Calculated properties

| crystal | symmetry | case | functional | remark | result | experiment |
|---|---|---|---|---|---|---|
| W$_3$Ta$_2$S$_9$Se | R3m, no. 160 | neutral W vacancy (site 2 of 3), 45 atoms/cell | rVV10 | - | average DOS within approximately ±0.4 eV of the Fermi level 0.319 states/eV per atom | - |
| Pd15AgSn4 | P4/mmm | neutral Sn vacancy (site 1 of 2), 40-atom cell | DFT-r2SCAN | - | average nearest-neighbor outward relaxation at the defect site -0.038 Å; maximum host-atom displacement Δr$_{max}$ 0.098 Å | - |
| Pt2S2SeTe | Cm | neutral Cu interstitial, 36-atom cell | N12 | - | average DOS within approximately ±0.4 eV of the Fermi level 0.297 states/eV per atom | - |
| SnCdS$_2$ | P4/mmm, no. 123 | neutral antisite S on the Sn sublattice, 32 atoms/cell | BEEF-vdW | - | average DOS within approximately ±0.4 eV of the Fermi level 0.222 states/eV per atom | - |
| Ni$_2$CoW$_3$Ti$_6$ | Cmmm, no. 65 | - | DFT-r2SCAN | - | VRH Poisson's ratio 0.352; longitudinal wave velocity of the polycrystalline aggregate 5.254 km/s; S-wave velocity of the polycrystalline material 2.507 km/s; elastic Debye temperature θ$_D$ 343.5 K | - |
| Al$_5$RuTi | P4/mmm, no. 123 | Au incorporated on the Ru sublattice, sublattice concentration 1/4 | MS-PBEl | - | average DOS within approximately ±0.4 eV of the Fermi level 0.412 states/eV per atom | - |
| CdSiP$_2$ | I$\bar{4}$2d, no. 122 | (110) surface, 6.0-Å-thick slab | r2SCAN+D4 | - | E$_{vac}$ − E$_{CBM}$ 4.67 eV | - |
| In$_3$Se$_4$ | R$\bar{3}$m, no. 166 | Ta incorporated on the In sublattice (6-fold site), 8.33% Ta doping | BEEF-vdW | - | average DOS within approximately ±0.4 eV of the Fermi level 0.347 states/eV per atom | - |
| PbBrI | P$\bar{6}$2m, no. 189 | - | PET-OMat-S+D3(BJ) (machine-learned potential) | - | compression modulus 37 GPa | - |
| Sc$_6$Ge$_2$PS$_3$ | C2/m, no. 12 | neutral Ge vacancy, vs. pure elements, 36 atoms/cell | PET-OMAD-S (machine-learned potential) | - | defect formation energy 1.93 eV | - |
| Rh2Pt5 | C2/m | (001) surface, 6.1 Å film | DFT-r2SCAN | - | mean nearest-neighbour (NN) spacing 2.642 Å; film thickness t from the outermost nuclear positions 4.887 Å; shortest nearest-neighbor distance 2.592 Å | - |
| Ge6S3Se2Te | Cm | neutral Te-on-Se antisite (site 2 of 2), 36-atom cell | DFT-HSE06 | - | calculated maximum gap around the Fermi energy 0.490 eV; calculated highest occupied to lowest unoccupied eigenvalue gap 0.490 eV | - |
| Cd3SSe2 | P3m1 | P substituting for Se (site 2 of 4), 8.33% P | PBEsol+D3 | doubtful: the moment doesn't fit the electron count, so bands are partly filled on this k-mesh | total spin moment per cell 0.555 μ_B; largest atomic spin magnetic moment 0.172 μ_B | - |
| MgAgCu2 | I4/mmm | - | PET-MAD-S 1.6 (machine-learned potential) | - | lowest zone-center optical phonon frequency (negative if imaginary) 118.9 cm⁻¹ | - |
| SiO$_2$ | C2, no. 5 | Sb incorporated on the Si sublattice (site 4 of 4), 25% Sb doping | WC | - | total spin moment per cell 1 μ_B; largest atomic spin magnetic moment 0.206 μ_B | - |
| Al$_6$Cu$_2$NiPt | Cm, no. 8 | Mn incorporated on the Pt sublattice, sublattice concentration 1/4 | DFT-r2SCAN | - | substitution energy E$_{sub}$ 2.55 eV | - |
| HgCu$_2$I$_4$ | P$\bar{4}$2m, no. 111 | - | DFT-HSE06 | doubtful | calculated maximum gap around the Fermi energy 1.412 eV | HgCu2I4 (I-42m): band gap 1.96 eV (film, optical measurement) |
| Al$_4$CuTi$_5$ | P4/mmm, no. 123 | (101) surface, 11.1-Å-thick slab | DFT-PBEsol | - | average DOS within approximately ±0.2 eV of the Fermi level 1.004 states/eV per atom | - |
| Ti | P6/mmm, no. 191 | substitutional W atom (11-fold site), sublattice concentration 1/48 | rev-vdW-DF2 | - | average DOS within approximately ±0.4 eV of the Fermi level 1.249 states/eV per atom | - |
| Na2SrSnCl6 | R3 | neutral Cl vacancy (site 1 of 2), 30-atom cell, from the pure elements | r2SCAN+rVV10 | doubtful: it includes the strain energy of another functional's geometry | defect formation energy 3.98 eV | - |
| PbSn$_3$MgSe$_5$ | Cm, no. 8 | - | DFT-HSE06 | - | average volume per atom 26.6 Å³/atom | - |
| ordered Hg$_{0.2}$Zn$_{0.8}$Se$_{0.2}$Te$_{0.8}$ | R3m, no. 160 | Sb incorporated on the Hg sublattice, sublattice concentration 1/4 | DFT-r2SCAN | - | substitution energy E$_{sub}$ 1.68 eV | - |
| ZnSr$_2$Sb$_2$ | Cmc2$_1$, no. 36 | - | DFT-PBEsol | - | compression modulus 37 GPa | - |
| MoTaZr$_2$C$_4$ | R3m, no. 160 | (11$\bar{2}$0) surface, 4.8-Å-thick slab | HISS | - | calculated band gap 0.00 eV | - |